| Crystal | Space group | Case | Functional | Remark | Result | expt. |
|---|---|---|---|---|---|---|
| monoclinic BiAlSe2F4 | #14 | - | r2SCAN+rVV10 | - | formation energy per atom -2.4 eV/atom | - |
| Ti2V5Al | P4/mmm | - | r2SCAN meta-GGA | - | energy relative to competing phases 16 meV atom⁻¹; cohesive energy 4.71 eV/atom; D(EF) 0.29 per eV per atom | - |
| WOI2 | P42/mmc | - | r2SCAN+rVV10 | the magnetic order is undecided | maximum local magnetic moment 0.46 μ_B; spontaneous magnetization 0.00 T; abs(P(EF)) 0.00 %; E(lowest non-FM order) − E(FM) 0.0 meV per magnetic atom | - |
| Ti6MnC6N | R-3 | double counting: fixed, bands: pbesol, kelvin: 600 | PBEsol+DMFT at 600 K with a fixed double counting | - | proportion of states on the magnetic ions at the poorer edge of the DMFT band gap, defined as 0 if the gap is absent or set by a broad band 0.00 % | - |
| Ni2FeSbO6 | R3 | (10-17) surface | r2SCAN+U | may be polar | surface energy 1.5 J/m2 | - |
| monoclinic Ta2MoO7 | #15 | - | r2SCAN+U+rVV10 | - | calculated direct gap Eg^dir 0.92 eV | - |
| monoclinic NiScRhO5 | #14 | - | HSE06 hybrid DFT | - | net magnetization 0.0 μB per atom | - |
| triclinic ZnCO3·5H2O | #2 | - | HSE06 hybrid DFT | - | calculated direct gap Eg^dir 6.35 eV | - |
| tetragonal MgPd5P4 | #127 | - | r2SCAN+rVV10 | - | cell volume per atom 16 Å³/atom | - |
| orthorhombic PdAg2S | #63 | - | r2SCAN+rVV10 | - | mass per unit volume 8.65 g/cc; energy relative to competing phases 43 meV atom⁻¹; cohesive energy 3.64 eV/atom; D(EF) 0.11 per eV per atom | - |
| SrMnO2 | Pmmn | - | HSE06 hybrid DFT | - | calculated band gap 2.6 eV | - |
| Y2NiRh3Ge4 | P-4m2 | - | r2SCAN meta-GGA | - | shear modulus μ 68 GPa; modulus of elasticity 176 GPa | - |
| triclinic Cu2VS2 | #1 | - | r2SCAN+rVV10 | - | net magnetization 0.0 μB per atom | - |
| orthorhombic Rb3SeS2 | #55 | - | r2SCAN meta-GGA | - | ε_elec from r2SCAN 3.85 | - |
| Be2SiON2 | P63mc | - | r2SCAN meta-GGA | - | mass per unit volume 3.15 g/cc; energy relative to competing phases 27 meV atom⁻¹; cohesive energy 6.01 eV/atom | - |
| trigonal Cu9Sn14 | #147 | - | the learned potential PET-MAD, at its own relaxed structure and not DFT's | - | MLIP-relaxed volume 26.29 Å³/atom; formation energy ΔEf with structures relaxed and evaluated by a machine-learned interatomic potential 0.127 eV/atom; machine-learned force field energy above the hull of competing phases at MLFF-optimised geometries 127 meV atom⁻¹ | - |
| tetragonal ZrBe12 | #139 | - | r2SCAN meta-GGA | - | net magnetization 0.0 μB per atom | - |
| cubic Ir6In2B | #225 | - | r2SCAN meta-GGA | - | cell volume per atom 15 Å³/atom | - |
| Y2Sc2ZrP3 | P21/m | - | r2SCAN meta-GGA | - | cell volume per atom 20 Å³/atom | - |
| cubic Hf4Ni5Sn4 | #215 | - | r2SCAN meta-GGA | - | mass per unit volume 10.73 g/cc; energy relative to competing phases 61 meV atom⁻¹; cohesive energy 5.33 eV/atom; D(EF) 0.31 per eV per atom | - |
| BiNbO4 | R3 | - | SCAN | - | mass per unit volume 5.10 g/cc | BiNbO4 (phase not stated): density 7.297 g/cm³ (from XRD lattice parameters) |
| rhombohedral Fe2Co2Rh | #166 | - | r2SCAN meta-GGA | - | cell volume per atom 12 Å³/atom | - |
| rhombohedral In3Ti2N5 | #160 | - | r2SCAN meta-GGA | - | formation energy per atom -0.8 eV/atom | - |
| tetragonal Lu2RuO5 | #84 | - | r2SCAN meta-GGA | - | formation energy per atom -2.8 eV/atom | - |
| monoclinic Ba3Mo2O8 | #5 | - | r2SCAN+U | - | formation energy per atom -2.6 eV/atom | - |
| rhombohedral Ba2AsI | #166 | - | r2SCAN meta-GGA | - | mass per unit volume 4.68 g/cc; energy relative to competing phases -73 meV atom⁻¹; cohesive energy 3.81 eV/atom | - |
| α-copper pyrovanadate | - | - | r2SCANh | - | cell volume per atom 13 Å³/atom | volume 12.67 Å³/atom (diffraction) |
| monoclinic NdRu2O5 | #13 | - | r2SCAN meta-GGA | 4f moments left out | maximum local magnetic moment 1.37 μ_B; spontaneous magnetization 0.00 T; abs(P(EF)) 0.00 %; E(lowest non-FM order) − E(FM) -217 meV per magnetic atom | - |
| Mg4Si | P4/nmm | - | r2SCAN meta-GGA | - | mass per unit volume 1.90 g/cc; energy relative to competing phases 26 meV atom⁻¹; cohesive energy 2.40 eV/atom; D(EF) 0.20 per eV per atom | - |
| Sr2RhO5 | P212121 | (001) surface | r2SCAN meta-GGA | - | ionization potential 4.4 eV | - |
| cubic perovskite strontium chromite | #221 | spin-restricted | r2SCAN meta-GGA | - | shear modulus μ 112 GPa; modulus of elasticity 286 GPa | - |
| spinel nickel germanate | - | - | HSE06 hybrid DFT | - | calculated direct gap Eg^dir 3.88 eV | - |